Simulation summary

Calculations on AuSbS3 [P-1] with r2SCAN+rVV10 yield an average volume per atom of 22.6 Å³/atom. With r2SCAN+U+rVV10, we obtain for Cu3SnO4 [C2/m, no. 12] an average volume per atom of 12.4 Å³/atom. Calculations on CuHgFeS3 [C2, no. 5] with DFT (r2SCAN) yield an average volume per atom of 20.5 Å³/atom. Calculations on YFeScCrN4 [C2/m] with DFT (r2SCAN) yield an average volume per atom of 10.9 Å³/atom. Calculations on Ge3WN4 [P-3m1, no. 164] with DFT (r2SCAN) yield an average volume per atom of 12.7 Å³/atom. Calculations on LaNiB [P21/c, no. 14] with DFT (r2SCAN) yield an average volume per atom of 17.1 Å³/atom. With DFT (r2SCAN), we obtain for FeRu2RhAl5 [Cmcm] an average volume per atom of 13.3 Å³/atom. Calculations on Fe3(PO4)(OH)6·3H2O [C2/m, no. 12] with r2SCAN+U+rVV10 yield an average volume per atom of 8.7 Å³/atom. Calculations on NaOsSiO5 [C2/c, no. 15] with DFT (r2SCAN) yield an average volume per atom of 11.5 Å³/atom. With r2SCAN+rVV10, we obtain for YCu5S4 [P2/c] an average volume per atom of 16.6 Å³/atom. With DFT (r2SCAN), we obtain for MnFeSi5 [Cmmm, no. 65] an average volume per atom of 13.1 Å³/atom. With DFT (r2SCAN), we obtain for La3Rh2Sb3 [R-3m] an average volume per atom of 27.6 Å³/atom. With HSE06+D3, we obtain for Ti8OsCu2Te [P-1, no. 2] an average volume per atom of 15.1 Å³/atom. Experiment gives TeO2 (P41212) a volume of 14.66 Å³/atom (diffraction). Calculations on alpha-TeO2 with r2SCAN+rVV10 yield an average volume per atom of 14.6 Å³/atom. With r2SCAN+rVV10, we obtain for MoNSeO7 [P-1, no. 2] an average volume per atom of 14.1 Å³/atom. Calculations on LiScRhBi [F-43m, no. 216] with DFT (PBEsol) yield an average volume per atom of 17.1 Å³/atom. Calculations on PtAlNbO6 [Pbcn, no. 60] with r2SCAN+rVV10 yield an average volume per atom of 10.2 Å³/atom. With DFT (r2SCAN), we obtain for Ba2PtSiO6 [Pnma, no. 62] an average volume per atom of 15.2 Å³/atom. Calculations on Rb2K4CdP2Te [R-3m, no. 166] with DFT (r2SCAN) yield an average volume per atom of 40.5 Å³/atom. With HSE06+D3, we obtain for AuF4 [Fdd2, no. 43] an average volume per atom of 13.8 Å³/atom. Calculations on ZrCrGe2 [Pbam, no. 55] (spin-restricted) with DFT (r2SCAN) yield an average volume per atom of 15.8 Å³/atom. Calculations on Sc2Fe3Ru [P63/mmc, no. 194] with DFT (r2SCAN) yield an average volume per atom of 15.1 Å³/atom. With DFT (r2SCAN), we obtain for TiTaFe6 [P-6m2, no. 187] an average volume per atom of 12.9 Å³/atom. Calculations on In3Al2N5 [P3, no. 143] with DFT (r2SCAN) yield an average volume per atom of 13.5 Å³/atom.